| Compound | Space group | Case | experimental value | Method | Remark | Computed band-gap energy [eV] |
|---|---|---|---|---|---|---|
| Mn2NiPtCl8 | - | sheet | - | GGA-PBEsol | not the ground state; doubtful: the gap is so narrow that the bands may be crossed or inverted | 0.1 |
| CuPt-ordered Ga2AsSb | R3m | (11-20) surface, 6.4 Å film | bulk GaAs0.5Sb0.5 (alloy, F-43m): band gap = 0.81 eV | GGA-PBE | - | 0.2 |
| 2H-WSSe | - | sheet, 2 layers | WSSe (P3m1): optical gap = 1.9 eV (film, 1 layer, 0 K, photoluminescence) | HSE06 hybrid DFT | - | 1.5 |
| ordered GaTe0.5Se0.5 | P-3m1 | sheet, 1 layer | GaTe0.5Se0.5 (alloy, monoclinic, C2/m): band gap = 1.8 eV (nanostructure, photoluminescence) | PBE+D3(BJ) | - | 1.3 |
| ordered SnSe1.25S0.75 | Cm | - | - | PBE+D3(BJ) | - | 0.6 |
| Al6C3SeS2 | P31m | (10-10) surface, 15.5 Å film | - | HSEsol | - | 2.2 |
| platinum disulphide (PtS2) | P-3m1 | sheet, 1 layer | PtS2 (1T layered, P-3m1): band gap = 1.03 eV (few layers, film, 3.8 nm, 77 K, STS) | GGA-PBE | - | 1.9 |
| (0001)-oriented beta-trisilicon tetranitride surface | - | 4.4 Å film | bulk Si3N4 (cubic spinel, Fd-3m): band gap = 4.8 eV (powder, soft X-ray absorption and emission spectroscopy) | GGA-PBEsol | - | 1.3 |
| (110)-oriented Li2CaSi surface | P4/mmm | 10.0 Å film | - | PW91 | - | 0.0 |
| InGaAl2O6 | Cm | - | - | HSE06@PBE | - | 4.2 |
| Al2NP | R3m | - | - | HSE06 hybrid DFT | - | 0.2 |
| Mn3MgC | Pm-3m | - | - | DFT-LDA | - | 0.0 |
| Hf2Zr2Ni7Ge6 | Fmmm | - | - | GGA-PBEsol | - | 0.0 |
| PdTeSe | P21/c | (010) surface, 9.6 Å film | - | r2SCAN meta-GGA | - | 0.0 |
| SnSSe | P3m1 | - | SnSSe (alloy, P-3m1): band gap = 1.59 eV (nanostructure, diffuse reflectance) | HSE06 hybrid DFT | - | 1.4 |
| LaCoSi | P4/nmm | - | - | GGA-PBE | - | 0.0 |